{"compound": "Pt2AuSn", "space_group": "Fm-3m", "method": "DFT-PBE", "crystallographic density D_x [g/cm3]": 16.66, "mean nearest-neighbour (NN) spacing [Å]": 2.838, "a [Å]": 6.553, "average Pt-site bond length (8 nearest neighbors) [Å]": 2.838}
{"compound": "WTiS₃Se", "space_group": "P3m1", "method": "DFT-r2SCAN", "N(E) within ~0.2 eV of E_F [states/eV per atom]": 0.262}
{"compound": "Pd₃Sn", "space_group": "P6̄m2", "system": "+2.4% biaxial strain in the (0001) plane", "method": "DFT-PBE", "volume [Å^3/atom]": 18.3, "observed": "unstrained Pd3Sn (Pm-3m): volume = 15.71 Å³/atom (diffraction)"}
{"compound": "Sr₃V₄O₉", "space_group": "C2", "method": "PBE+U", "magnetization M [Bohr magnetons per atom]": 0.50}
{"compound": "K4MnPtF12", "space_group": "R-3m", "method": "PET-OMat-S (machine-learned potential)", "lowest Γ-point phonon frequency excluding acoustic modes (imaginary reported as negative) [cm-1]": -35.42}
{"compound": "ordered MoSe₁.₅Te₀.₅", "space_group": "P3m1", "method": "PET-OMat-S (machine-learned potential)", "remark": "doubtful: it includes the strain energy of another functional's geometry", "formation energy per atom [eV/atom]": -0.53}
{"compound": "TaW₂Mo₂", "space_group": "Cm", "method": "EAM (force field)", "lowest Γ-point phonon frequency excluding acoustic modes (imaginary reported as negative) [cm-1]": 130.0}
{"compound": "ordered Mg₀.₂₅Cd₀.₇₅S₀.₅Se₀.₅", "space_group": "P3m1", "method": "DFT-PBEsol", "conduction-band effective mass [mₑ]": 0.11}
{"compound": "ordered LiTa₀.₅Nb₀.₅O₃", "space_group": "Fm3̄m", "system": "at 2.5 GPa", "method": "WC", "computed E_g (direct) [eV]": 2.005}
{"compound": "ordered ZrS₀.₅Se₀.₅Te", "space_group": "P3m1", "system": "on the lattice of Mo2SSeTe2", "method": "PBE+D3(BJ)", "mean nearest-neighbour (NN) spacing [Å]": 2.666, "average Zr-site bond length (6 nearest neighbors) [Å]": 2.728}
{"compound": "FeS", "space_group": "Fm3̄m", "method": "PET-OMat-S (machine-learned potential)", "remark": "not the ground state", "isotropic shear modulus μ (Hill approximation) [GPa]": 22.72, "E_Hill [GPa]": 62.42, "elastic stiffness c11 [GPa]": 157.5, "elastic stiffness c12 [GPa]": 45.01, "elastic stiffness c44 [GPa]": 11.06, "polycrystalline Poisson's ratio ν (Hill average)": 0.374}
{"compound": "ordered InP₀.₅Sb₀.₅", "space_group": "R3̄m", "method": "DFT-PBE", "a [Å]": 4.003, "c lattice constant [Å]": 21.67, "crystallographic density D_x [g/cm3]": 6.335, "mean nearest-neighbour (NN) spacing [Å]": 2.855}
{"compound": "KScSTe", "space_group": "R3m", "system": "+1.5% uniaxial strain along [11-20], other dimensions held", "method": "DFT-PBE", "energy relative to the unstrained structure [meV/atom]": 1.318, "uniaxial tensile stress (negative in compression) [GPa]": 1.070}
{"compound": "Hf₂N₂O", "space_group": "Cmc2₁", "method": "DFT-PBEsol", "remark": "doubtful", "volume [Å^3/atom]": 19.7}
{"compound": "WTa₇", "space_group": "P2/m", "method": "PW91", "volume [Å^3/atom]": 18.0}
{"compound": "AlB₃N₂P₂", "space_group": "R3m", "method": "B3LYP", "computed E_g (direct) [eV]": 2.546}